Simulation summary

| Crystal | Space group | System | Theory | Remark | Result | measured |
|---|---|---|---|---|---|---|
| ZnGaPS | R3m, rhombohedral | -0.5% biaxial strain in the (0001) plane | DFT (PBEsol) | - | strain normal to the (0001) plane 0.268 % | - |
| cubic scandium nitride | - | - | DFT-LDA | without LO-TO splitting | highest zone-center phonon 322 cm⁻¹ | ScN (Fm-3m): highest zone-centre phonon = 340.7 cm⁻¹ (film, spectroscopic ellipsometry) |